Benchmark for CuMn2O4 (Fd-3m)

Density. Calculations give 5.62 g/cm³ with DFT (PBE). Measurements give 5.01 g/cm³ and 5270 kg/m³, or 5.27 g/cm³.

Volume. Calculations give 10.02 Å³/atom with DFT (PBE). In the lab it is 10.25 Å³/atom (diffraction).